Simulation summary

formula  space group  experiment  functional  result
hexagonal close-packed tantalum metal  -  Ta (P-421m): volume = 18.44 Å³/atom (295 K, diffraction)  r2SCAN meta-GGA  mean atomic volume 18.5 A^3/atom
trigonal HfZrTaSe6  No. 156  -  HSE06+D3(BJ)  electronic density of states near the Fermi level (within about 0.2 eV) 0.234 states/eV per atom